Calculated properties

| compound | symmetry | system | method | remark | result | experiment |
|---|---|---|---|---|---|---|
| Ga3AlCdMgO8 | R3m, no. 160 | - | GGA-PBEsol | doubtful | hole mass (harmonic mean over directions) 1.103 m_e | - |
| lithium niobate (LiNbO3) | C2/m, no. 12 | -1.5% biaxial strain in the (010) plane | CHGNet 0.3.0+D3(BJ) (machine-learned potential) | - | volume 11.6 Å³/atom | unstrained LiNbO3 (R3c): volume 10.62 Å³/atom (293 K, diffraction) |
| ordered ZnSe0.2Te0.8 | R3m, no. 160 | - | AM05 | - | hole mass (harmonic mean over directions) 0.196 m_e | - |
| pyrochlore lanthanum dititanate | - | +3% biaxial strain in the (110) plane, other dimensions held | HSEsol | - | calculated band gap 4.14 eV | unstrained La2Ti2O7 (P21): optical gap 4.0 eV |
| TaTi | Cmmm, no. 65 | +1.2% uniaxial strain along [100] | GGA-PBE | without LO-TO splitting | highest zone-center phonon frequency 174 cm-1 | - |
| PZT 50/50 (Pb2ZrTiO6) | R3m, no. 160 | +0.8% biaxial strain in the (0001) plane | CHGNet 0.3.0 (machine-learned potential) | - | volume 14.2 Å³/atom | - |
| barium antimonate (BaSb2O6) | P-31m, no. 162 | +1.6% biaxial strain in the (0001) plane, other dimensions held | SevenNet-0 (machine-learned potential) | - | energy relative to the unstrained cell 6.824 meV/atom; mean in-plane stress, positive in tension 4.047 GPa | - |
| PbFCl-type SrFBr | - | - | PET-OMAD-S (machine-learned potential) | - | volume 21.2 Å³/atom | - |